* wurtzite boron phosphide: r2SCAN+D3(BJ) volume 11.5 A^3/atom; vs measured: BP (F-43m): volume 11.77 Å³/atom (diffraction)
* manganese distannide [I4/mcm]: r²SCAN near-Fermi-level density of states (DOS, window half-width ≈ 0.4 eV) 0.613 states/eV per atom, spin polarization near E_F -32.07 %, largest atomic spin magnetic moment 3.810 μB; vs measured: ordered moment 2.3 μB (tetragonal, for Mn, neutron diffraction)
* antimony trioxide [Fdd2]: EV93 theoretical VBM–CBM gap 3.21 eV; vs measured: Sb2O3 (senarmontite, Fd-3m): band gap 4.2 eV
* La₂Rh₄ZnGe₃ [P-4m2]: r²SCAN ΔE_f -0.90 eV/atom
* ZrAgGa₂ [P4/mmm], +3% biaxial strain in the (001) plane: MS2 near-Fermi-level density of states (DOS, window half-width ≈ 0.2 eV) 0.364 states/eV per atom, average v_F 6.507 10⁵ m/s
* KHCl₂ [R-3m]: HSE theoretical lowest direct band-gap energy E_dir 6.676 eV
* anti-CdI2-type dititanium oxide, -2% uniaxial strain along [1-100]: r2SCAN+D3(BJ)-ATM volume 11.9 A^3/atom
* ordered Mg₀.₅Cd₀.₅PbN₂ [I-4]: r²SCAN ΔE_f 0.28 eV/atom
* Ag₅Sn [C2]: GGA-PBEsol longitudinal wave velocity of the polycrystalline aggregate 3.743 km s⁻¹, transverse elastic wave velocity in the polycrystal 1.640 km s⁻¹, elastic-constant Debye temperature T_D 212.0 K
* Mg3ZnSe4 [R-3m], at 7.5 GPa: RS-DDH theoretical lowest direct band-gap energy E_dir 2.417 eV
* full-Heusler HfNi2Sn [Fm-3m]: LAK volume 15.7 A^3/atom; vs measured: volume 15.19 Å³/atom (diffraction)
* RbTlS [R3m]: PBE0 theoretical lowest direct band-gap energy E_dir 2.869 eV
* Mo₃S₃Se₂Te [P3m1], +1.6% uniaxial strain along [1-100], other dimensions held: rVV10 elastic strain energy 2.693 meV per atom, stress along the uniaxial loading direction (positive for tension) 2.599 GPa
* ZrPdCu4 [F-43m]: PET-OMat-S (machine-learned potential) volume 13.8 A^3/atom
* BiInF6 [R-3]: HSE (remark: doubtful) electron effective mass 0.55 m0
* PbMgBiH [P4/nmm], on the lattice of BaMgBiH: LDA theoretical VBM–CBM gap 0.00 eV
* In5Ga2Sb7 [R3m]: GGA-PBEsol elastic-constant Debye temperature T_D 205.5 K
* NaAl₂S₃I [Cm], -2.25% biaxial strain in the (001) plane: mBEEF (remark: doubtful: the cell may not be fully relaxed) volume 25.9 A^3/atom
* MgLu₂CoO₆ [R-3]: HSE ΔE_f -2.63 eV/atom
* ScCuSi [P6₃/mmc], +1.6% biaxial strain in the (0001) plane, other dimensions held: GGA-PBEsol (remark: without LO-TO splitting) maximum zone-center phonon frequency (no LO-TO splitting) 338 cm-1
* Ca₃La₃As₂PS₃ [Cm]: PET-MAD-S 1.6 (machine-learned potential) incompressibility 55 GPa
* SrGaP [P4/nmm]: LDA volume 25.3 A^3/atom
* BaB₂HfO₆ [R-3], +2% uniaxial strain along [11-20]: HSE (remark: without LO-TO splitting) maximum zone-center phonon frequency (no LO-TO splitting) 1275 cm-1
* Gd3Te2Se [P-3m1]: PET-OMat-S (machine-learned potential) (remark: not the ground state) volume 28.8 A^3/atom